As measured, NbN (Fm-3m) has a volume of 10.52 Å³/atom (diffraction). MACE-MPA-0+D3(BJ) (machine-learned potential) gives tetragonal NbN (I4_1md, #109) a volume of 11 A^3/atom.
When NiO (Fm-3m) is measured, the volume is 9.11 Å³/atom (diffraction). DFT (PBE) gives tetragonal NiO (P4_2/mnm, #136) a volume of 12 A^3/atom.
As measured, ScAs (Fm-3m) has a volume of 20.39 Å³/atom (diffraction). DFT (PBEsol) predicts that ScAs (P63/mmc) (started as NiAs type) has a volume of 20 A^3/atom.
DFT (PBEsol) gives chalcopyrite BeSnAs2 (uniaxially strained by -0.5% along [110]) a volume of 22 A^3/atom.
As measured, unstrained HgSe (F-43m) has a volume of 27.98 Å³/atom (diffraction). DFT (PBE) predicts that zincblende HgSe (+1.5% (001) biaxial strain) has a volume of 31 A^3/atom.
MACE-MPA-0 (machine-learned potential) gives tetragonal Fe3C2 (I4/mmm, #139) (+0.5% (001) biaxial strain) a volume of 9 A^3/atom.
SevenNet-l3i5 (machine-learned potential) gives tetragonal InRuSn4 (I4/mcm, #140) a volume of 24 A^3/atom.
GFN1-xTB (tight binding) predicts that SnSi3Ge4 (Amm2) has a volume of 24 A^3/atom.
Experiment gives unstrained IrO2 (P42/mnm) a volume of 10.68 Å³/atom (diffraction). DFT (PBEsol) gives rutile IrO2 (+1.5% (001) biaxial strain) a volume of 11 A^3/atom.
rev-vdW-DF2 gives hexagonal MnVTe4 (P-6m2, #187) a volume of 25 A^3/atom.
Measurements on Ti (P63/mmc) find a volume of 17.64 Å³/atom (diffraction). MACE-MPA-0 (machine-learned potential) gives alpha-Ti (P6_3/mmc, #194) a volume of 17 A^3/atom.
SevenNet-0 (machine-learned potential) predicts that CsNbSe3 (Pm-3m) has a volume of 28 A^3/atom.